DFT results

Cu2Br3 in #167 | PET-OMat-S (machine-learned potential) | C11: 39.08 GPa | C12: 74.55 GPa | C13: 33.93 GPa | C33: 80.93 GPa | C44: -11.96 GPa
rock-salt HfN in #225 | GGA-PBEsol (remark: doubtful) | C11: 637.5 GPa | ν (Hill average): 0.253 | longitudinal sound velocity vl (polycrystalline): 6.035 km s⁻¹ [expt.: C11 679 GPa (295 K, neutron scattering), Poisson's ratio 0.28 (sound velocity)]
Ag2AuNi3 in #164 | MACE-MPA-0 (machine-learned potential) | C11: 216.5 GPa | C12: 98.80 GPa | C13: 65.13 GPa | C33: 251.3 GPa | C44: 26.48 GPa
NiMo6Se8 in #148 | MACE-MPA-0 (machine-learned potential) | C11: 46.88 GPa | C12: 16.74 GPa | C13: 34.35 GPa | C33: 144.3 GPa | C44: 25.58 GPa
NbAgP2 in #166 | PET-OMat-S (machine-learned potential) | C11: 143.3 GPa | C12: 87.64 GPa | C13: 59.58 GPa | C33: 157.3 GPa | C44: -17.37 GPa
NbLiCl3 in #194 | GGA-PBE | C11: 37.60 GPa | C12: 32.39 GPa | C13: 10.96 GPa | C33: 61.62 GPa | C44: -1.05 GPa
BiSbO4 in I41/a | PET-OMAD-S (machine-learned potential) | C11: 189.6 GPa | C12: 139.1 GPa | C13: 78.31 GPa | C33: 161.3 GPa | C44: 22.61 GPa
Pt4NiGe5 in P3m1 | SevenNet-l3i5 (machine-learned potential) | C11: 107.7 GPa | C12: 100.3 GPa | C13: 105.4 GPa | C33: 227.8 GPa | C44: -21.77 GPa